orthorhombic NiTlO3 [Pnma] by PBE+U => maximum site-projected spin moment 1.450 Bohr magnetons
orthorhombic BaSi [Cmcm], P = 1.5 GPa by r2SCAN meta-GGA => mean atomic volume 30.7 A^3/atom [experiment: BaSi (Cmcm) at ambient pressure: volume 30.97 Å³/atom (diffraction)]
TiPtSi2 [Pmma] by r2SCAN meta-GGA => mean atomic volume 14.8 A^3/atom
orthorhombic NiPtFeMn [Pmmm] by DFT (PBEsol) => total magnetic moment per atom 1.77 Bohr magnetons per atom